With SCAN, we obtain for titanium orthosilicate (Pmn2_1) a hole mass (harmonic mean over directions) of 1.675 m_e. Calculations on Ta2RuN3 (P-6) with PW91 yield a formation energy of -0.4 eV per atom. Calculations on Cu8O2SeS (F-43m) (-3% equibiaxial strain in (001)) with PET-OMat-S (machine-learned potential) yield an energy relative to the unstrained cell of -0.944 meV/atom and a mean in-plane stress, positive in tension of -0.083 GPa. Calculations on RuTiCN (P6_3mc) (2 GPa) with r2SCAN meta-GGA yield a lattice constant a of 2.957 Å, a lattice constant c of 11.10 Å, a density of 6.909 g/cm³, a mean distance to the nearest neighbour of 1.989 Å, a shortest distance from C to its first shell of neighbours of 2.022 Å and a longest distance from C to its first shell of neighbours of 2.324 Å. With PBE+D3(BJ), we obtain for WReS2Te2 (P-6m2) a density of 9.618 g/cm³, a mean distance to the nearest neighbour of 2.566 Å, a lattice constant a of 3.236 Å, a lattice constant c of 13.12 Å and a mean distance from the W site to its 6 nearest neighbours of 2.428 Å. With DFT-LDA, we obtain for Sn2SiGe3 (P3m1) (remark: doubtful: it includes the strain energy of another functional's geometry) a formation energy of 0.1 eV per atom. Calculations on cubic BaTiO3 (Pm-3m) (-2% biaxial strain in the (001) plane) with DFT-LDA yield a theoretical smallest direct gap of 1.840 eV. In experiments on unstrained BaTiO3 (Pm-3m), the band gap is 3.41 eV (thermal gap from high-temperature equilibrium conductivity (above 600 C), conductivity minimum vs PO2). With EAM (force field), we obtain for AlWMo (Imm2) a volume of 17 Å³ per atom. With r2SCAN meta-GGA, we obtain for InAlBN3 (P3m1) a theoretical band gap of 1.4 eV. Calculations on B1 aluminum arsenide with GFN1-xTB (tight binding) yield a volume of 17 Å³ per atom. When AlAs (F-43m) is measured, the volume is 22.67 Å³/atom (diffraction). Calculations on ZrMn2 Laves phase ([11-20] axis strained uniaxially by -0.75%) with GGA-PBEsol yield a lattice constant a of 4.865 Å, a lattice constant c of 8.109 Å, a density of 8.085 g/cm³, a mean distance to the nearest neighbour of 2.546 Å, a shortest distance from Mn to its first shell of neighbours of 2.368 Å and a longest distance from Mn to its first shell of neighbours of 2.484 Å. Measurements on unstrained ZrMn2 (P63/mmc) find a = 5.039, c = 8.25 Å (powder, X-ray diffraction). Calculations on CuO2 (Cmcm) with vdW-DF yield a density of states within about 0.2 eV of the Fermi level of 1.023 states/eV per atom. With GW (G₀W₀@PBEsol), we obtain for 1T-tin diselenide a theoretical smallest direct gap of 1.266 eV. In experiments on it, the smallest direct gap is 1.62 eV (CdI2 type, single crystal, 300 K, forbidden direct transitions, optical absorption edge). Calculations on monoclinic lithium metaborate ([001] axis strained uniaxially by -0.75%) with SevenNet-l3i5 (machine-learned potential) yield an energy relative to the unstrained cell of 0.072 meV/atom and a uniaxial stress, positive in tension of -0.307 GPa. With PET-MAD-S 1.6+D3(BJ) (machine-learned potential), we obtain for ZnBAlS4 (I-4) a formation energy of -1.0 eV per atom. Calculations on Ta2Nb2WC5 (Imm2) with BLYP yield a density of states within about 0.2 eV of the Fermi level of 0.405 states/eV per atom. Calculations on CaIrO3 (Cmcm) (at 4 GPa) with GGA-PBEsol (remark: doubtful) yield a net magnetic moment of 0.1 μB per atom. Experiment gives CaIrO3 (Cmcm) at ambient pressure a saturation moment per atom of 0.008 μB (polycrystal, 5 K, SQUID magnetometry). Calculations on WSeTe (P-3m1) with r2SCAN+D3(BJ) yield a lattice constant a of 3.415 Å, a lattice constant c of 13.62 Å, a density of 9.426 g/cm³, a mean distance to the nearest neighbour of 2.601 Å, a shortest distance from Te to its first shell of neighbours of 2.709 Å and a longest distance from Te to its first shell of neighbours of 2.709 Å. Calculations on CdIn (Pmmn) with GGA-PBEsol yield a longest distance from In to its first shell of neighbours of 3.345 Å. Calculations on tungsten trioxide (Pm-3m) with GGA-PBEsol yield a theoretical smallest direct gap of 1.614 eV. In the lab, WO3 (P21/c) shows a smallest direct gap of 3.5 eV (direct optical gap, photoelectrochemical). Calculations on RhPd (P4/mmm) ([110] axis strained uniaxially by -2.4%) with GGA-PBEsol yield a mean transverse strain of 0.927 %. With GGA-PBEsol, we obtain for AgCuI2 (P3m1) a theoretical smallest direct gap of 1.037 eV. Calculations on HoPr3FeAl (F-43m) with GGA-PBE yield a volume of 26 Å³ per atom. With HSE06 hybrid DFT, we obtain for elpasolite Rb2KCrF6 a theoretical band gap of 5.9 eV.